Calculations on AlSn₂TaO₆ (space group No. 146) with a calculation of effective masses (r2SCAN on HSE06's structure, without spin-orbit coupling) yield an averaged hole mass from the r2SCAN meta-GGA of 0.63 m_e, a m*_DOS,e of 3.47 m_e, an electron effective mass in the lightest direction of 0.99 m_e, a maximum directional electron effective mass of 1.02 m_e, an energy of the next band above the CBM at the same k-point, relative to the CBM of 0.43 eV and a hole DOS mass of 0.64 m_e.
Calculations on MoO₂S (space group No. 38) with hybrid DFT (HSE06) yield a calculated bandgap of 0.61 eV.
With vdW-DF3-opt2, we obtain for ThCTe (space group No. 12) an E_f of -0.65 eV atom⁻¹.
With DFT (r2SCAN), we obtain for ThPt (space group Cmcm) a cell volume per atom of 24.7 A^3/atom.
Calculations on RaAu (space group Cmcm) with DFT (r2SCAN) yield a cell volume per atom of 36.4 A^3/atom.
With r2SCAN+rVV10, we obtain for PbSnGe2Te4 (space group R3m) a D_calc of 6.78 g cm⁻³, an energy above the lowest-energy combination of other phases of 35 meV per atom and a cohesive energy E_c of 3.28 eV atom⁻¹.
With hybrid DFT (HSE06), we obtain for lead chlorofluoride (space group No. 187) a calculated direct gap E_g^dir of 4.05 eV. When PbClF (P4/nmm) is measured, the optical gap is 4.59 eV (single crystal, transmission edge).
With HSE06 with spin-orbit coupling where it matters, we obtain for Ba2HfSnO6 (space group P4/mmm) (carriers: electrons) an average electron effective mass of 0.37 m_e.
Calculations on CaLa₂O₄ (space group No. 227) with r2SCAN, of the electrons alone, at long wavelengths yield a refractive index n of 1.900 and a birefringence of 0.000.
With DFT (r2SCAN), we obtain for Li₄PdH₄ (space group No. 129) a cell volume per atom of 9.1 A^3/atom.
With DFT (r2SCAN), we obtain for BaSn₃ (space group No. 221) a cell volume per atom of 30.6 A^3/atom. Experiment gives BaSn3 (P63/mmc) a volume of 30.93 Å³/atom (120 K, diffraction).
Calculations on CsSc₃Bi₂Te₂ (space group No. 156) with phonons alone in PBEsol, at 300 K yield an electron MFP at 300 K of 13.3 nm.